Simulation summary

* GaAl$_2$N$_3$ (space group P3m1): GW (G₀W₀@PBE) calculated direct band gap 4.143 eV; vs experiment: GaAl2N3 (alloy, P63mc): band gap 4.87 eV (film, optical transmittance and reflectance)